Calculations on Ag₂In₂SeS₃ (C2, #5) with r2SCAN meta-GGA yield a calculated band gap of 0.72 eV. Calculations on ScRuGe (P-62m) with r²SCAN+rVV10 yield a net magnetic moment of 0.00 μB/atom. Calculations on cubic Laves phase CaPd₂ with r2SCAN meta-GGA yield a density of 7.45 g/cm³, a cohesive energy of 4.14 eV/atom and a states at Fermi level of 0.553 per eV per atom. With r²SCAN+rVV10, we obtain for CoP₂ (P2₁/c, #14) a net magnetic moment of 0.00 μB/atom. Calculations on ZnMoO4 (C2/m) with r²SCAN+U yield a mean surface energy of the equilibrium shape of 0.30 J/m², a share of the equilibrium shape on its main form of face of 75 %, a flatness of the equilibrium shape of 1.05, an elongation of the equilibrium shape of 1.77, a sphericity of the equilibrium shape of 0.806 and a formation energy of a 5 nm particle of -1.840 eV per atom. With r²SCAN+rVV10, we obtain for Ga₃Re(NO₂)₄(NO₃)₁₆ (P1, #1) a formation energy of -0.43 eV/atom. With HSE06 hybrid DFT, we obtain for half-Heusler ZrPtSn a calculated least direct gap of 2.15 eV and a calculated band gap with spin-orbit coupling of 1.18 eV. Calculations on BaLu₂ZnO₅ (Pnma, #62) with r2SCAN meta-GGA yield a formation energy of -3.14 eV/atom. With r2SCAN meta-GGA, we obtain for the (110) surface plane of HfVAs (I4/mmm, #139) a work function of 3.68 eV. Calculations on Ba₂GeSe (Cmcm, #63) with r²SCAN+rVV10 yield a bulk modulus of 35 GPa. With r2SCAN meta-GGA, we obtain for the (112̄) surface plane of HfNb₅C₄ (C2/m, #12) a work function of 3.83 eV. With the study of adsorption in HSE06+D4 (starting from r²SCAN+rVV10's structures), we obtain for the (112̄0) surface plane of ScInTe₃ (R3m, #160) an adsorption energy of O by HSE06+D4 of 0.12 eV, an adsorption energy of S by HSE06+D4 of -0.72 eV and an adsorption energy of O less that of S by HSE06+D4 of 0.843 eV. With r2SCAN meta-GGA, we obtain for Ni₇Ge (Cmmm, #65) a shear modulus of 89 GPa and a Young's modulus of 235 GPa. With r2SCAN meta-GGA, we obtain for ScTiAs (P4/nmm, #129) a shear modulus of 69 GPa and a Young's modulus of 171 GPa. As measured, Zn2In2O5 (phase not stated) has a band gap of 2.8 eV (n-type conducting). With HSE06 hybrid DFT, we obtain for Zn₂In₂O₅ (R3m, #160) a calculated least direct gap of 2.47 eV, a calculated band gap with spin-orbit coupling of 2.46 eV, a density of 6.29 g/cm³ and an energy above competing phases of 86 meV/atom. Calculations on an interstitial B atom in Hg₃ZnSe₄ (I4̄2m, #121) with r²SCAN+rVV10 yield a binding energy of one added B atom of -2.30 eV, a volume that one added B atom takes up of -2.1 Å³ and a change of the cell's net moment with one B atom added of 0.00 μB. With r2SCAN meta-GGA, we obtain for the (001) surface plane of MgSn₂O₃ (Pnma, #62) (alt. termination) a surface energy of 0.52 J/m2. With HSE06 hybrid DFT, we obtain for GaV3O9 (P21/m) a net magnetic moment of 0.00 μB/atom. With r²SCAN+rVV10, we obtain for BiCrSb₁₄Te₂₄ (Cm, #8) a bulk modulus of 30 GPa. In the lab, AsS (P21/c) shows a band gap of 2.4 eV (single crystal, photoconductivity threshold). With HSE06 with spin-orbit coupling, we obtain for AsS (Pbcn) a calculated band gap of 1.20 eV. With r²SCAN+rVV10, we obtain for MgMnF5 (P-1) a density of 3.40 g/cm³, an energy above competing phases of 42 meV/atom and a cohesive energy of 4.64 eV/atom. Calculations on Sm2Mo2C3 (P21/c) with r2SCAN meta-GGA yield a shear modulus of 73 GPa and a Young's modulus of 189 GPa. With r2SCAN meta-GGA, we obtain for NaAg₂CuTe₂ (C2/m, #12) a volume of 24.4 Å³/atom. Calculations on VCu₂ (Cmme, #67) with r2SCAN meta-GGA yield a bulk modulus of 174 GPa. Calculations on the (11-1) surface of Zr2Ni6Cu (C2/m) (no spin) with r2SCAN meta-GGA yield a surface energy of 2.29 J/m2. Calculations on the (001) surface of Ti4WIr3 (I4/mmm) with r2SCAN meta-GGA yield a work function of 4.16 eV. Calculations on Hf₂GaSbP₂ (P4̄m2, #115) with r²SCAN+rVV10 yield a net magnetic moment of 0.00 μB/atom. When La2ZnTiO6 (P21/c) is measured, the band gap is 3.9 eV (powder, diffuse reflectance). With HSE06 hybrid DFT, we obtain for double perovskite La₂ZnTiO₆ a calculated least direct gap of 2.14 eV and a calculated band gap with spin-orbit coupling of 2.13 eV. Calculations on TiGeSi (C2/c, #15) with DFT-LDA yield a volume of 14.3 Å³/atom. With r2SCAN meta-GGA, we obtain for Cu₃NbTe₂S₂ (Cmm2, #35) a shear modulus of 26 GPa and a Young's modulus of 64 GPa. With HSEsol, we obtain for CdSnO3 (Pnma) a net magnetic moment of 0.00 μB/atom. With r2SCAN meta-GGA, we obtain for Sr₆NbO₈ (Fm3̄m, #225) a net magnetic moment of 0.00 μB/atom.